Simulation summary

chalcopyrite-type zinc silicon phosphide, +0.8% biaxial strain in the (001) plane
functional: DFT (LDA)
electron effective mass m*: 0.36 m₀
experiment: unstrained ZnSiP2 (I-42d): electron mass = 0.4 m_e (single crystal)

TiSi₂O₆ (C2, No. 5), +2.4% uniaxial strain along [010]
functional: DFT-r2SCAN
remark: doubtful
electron effective mass m*: 5.41 m₀

K₄Ag₃AuZr₂S₈ (C2, No. 5), +1.6% uniaxial strain along [001]
functional: DFT-PBEsol
electron effective mass m*: 0.36 m₀

Rb₂Sn₂SbBi (P3m1, No. 156)
functional: TASK
electron effective mass m*: 0.11 m₀

ordered Cd₀.₂₅Zn₀.₅Hg₀.₂₅S (I4̄, No. 82)
functional: DFT-PBEsol
electron effective mass m*: 0.11 m₀

In2Ga5N7 (R3m)
functional: DFT (LDA)
electron effective mass m*: 0.09 m₀

TlPbI2Br (Pmmm), at 1 GPa
functional: GLLB-SC
electron effective mass m*: 0.60 m₀

CaSnSb2O8 (C2/m), on the lattice of SrSnSb2O8
functional: DFT-r2SCAN
electron effective mass m*: 0.36 m₀

Ga₄AlBP₄Sb₂ (Cm, No. 8)
functional: r2SCAN+SOC
electron effective mass m*: 0.28 m₀

Cu₃NbSe₃Te (R3m, No. 160)
functional: mBJ
electron effective mass m*: 1.19 m₀

Ba₄YBiO₈ (Cmmm, No. 65)
functional: DFT-r2SCAN
electron effective mass m*: 0.57 m₀

ordered Hg₀.₄Mg₀.₆Se₀.₆Te₀.₄ (Cm, No. 8)
functional: DFT-r2SCAN
electron effective mass m*: 0.14 m₀

Cs2PbBr4 (C2/m)
functional: DFT-PBEsol
remark: doubtful
electron effective mass m*: 0.63 m₀

ICl₃ (iodine trichloride) (P1̄, No. 2), at 1 GPa
functional: r2SCAN+D3(BJ)
electron effective mass m*: 0.54 m₀

ilmenite-type calcium tin oxide, +1.5% shear strain between [0001] and [1-100]
functional: DFT-PBEsol
electron effective mass m*: 0.37 m₀

Cs₂ZrClBr₅ (I4mm, No. 107)
functional: LAK
remark: doubtful
electron effective mass m*: 1.77 m₀

PbSnS₂ (Amm2, No. 38), -0.5% biaxial strain in the (001) plane
functional: r2SCAN+rVV10
electron effective mass m*: 0.22 m₀

C6H6O7 (P212121), at 2 GPa
functional: r2SCAN+D3(BJ)
remark: doubtful
electron effective mass m*: 4.80 m₀

gray selenium, +4.5% uniaxial strain along [11-20], other dimensions held
functional: rev-vdW-DF2
electron effective mass m*: 0.13 m₀

bismuthinite (Bi2S3) (Pnma), -3% uniaxial strain along [001], other dimensions held
functional: rev-vdW-DF2
electron effective mass m*: 0.44 m₀
experiment: Bi2S3 (Pnma): electron mass = 0.76 m_e (polycrystal, 3.4e+19 carriers per cm³, 295 K)

AgCuMgSiSe₄ (I4̄, No. 82)
functional: DFT-PBEsol
electron effective mass m*: 0.11 m₀

InGaMgO₄ (R3m, No. 160), -0.8% biaxial strain in the (0001) plane
functional: DFT-r2SCAN
electron effective mass m*: 0.27 m₀

CaBiSe₂F (P4/nmm, No. 129)
functional: DFT-r2SCAN
electron effective mass m*: 0.17 m₀

chalcopyrite-type CuPN₂, +1.6% biaxial strain in the (100) plane
functional: TASK
electron effective mass m*: 0.39 m₀